Q: What does a hydrogen-like model (on r2SCAN+rVV10's band mass) give for substitutional Cl on the Se site in Bi₄Te₃Se₃ in R3m, no. 160 (remark: a hydrogen-like estimate)?
A: The defect's deepest level by HSE06, from the nearer band edge is 0.00 eV and the Cl's donor level below the conduction-band bottom, by HSE06 is 0.00 eV.

Q: What does DFT-HSE06 give for La2GaP in Cmcm?
A: The calculated band gap is 0.00 eV.

Task: estimate the DFT-r2SCAN result for TaW7 in R-3m.
Answer: density 18.94 g/cm³, energy above competing phases 1 meV/atom, cohesive energy 8.03 eV/atom and states at Fermi level 0.31 per eV per atom

Task: estimate the r2SCAN+rVV10, against HSE06's band edges result for substitutional P on the S site in CdAg₂SiSe₃S in Cm, no. 8.
Answer: defect's acceptor level, above the valence-band top 0.81 eV, defect's deepest level, from the nearer band edge 0.70 eV, peak of the defect's emission 0.60 eV and defect's classical barrier to capture 0.42 eV

Q: What does vdW-DF3-opt2 give for Th₂PI₂ in P3̄m1, no. 164?
A: The energy of formation is -1.37 eV/atom.

Task: estimate the DFT-r2SCAN result for a (110)-oriented In₉Ir₄Nd₁₁ surface in Cmmm, no. 65.
Answer: work function 3.03 eV

Task: estimate the GW (G₀W₀@r2SCAN) result for R-niobium pentoxide (start: r²SCAN).
Answer: calculated band gap 4.09 eV
Measurements on Nb2O5 (orthorhombic T-phase, Pbam) find a band gap of 3.42 eV (powder, UV-vis spectroscopy).

Q: What does DFT-r2SCAN give for Hg₂Na₅ in C2/c, no. 15?
A: The volume is 29.6 Å³/atom.